First-principles data

[HSE06@PBE] CsI₃(001) (Pnma), 5.2 Å film: calculated Eg (direct) = 3.023 eV [observed: bulk CsI3 (Pnma): band gap = 1.79 eV (single crystal)]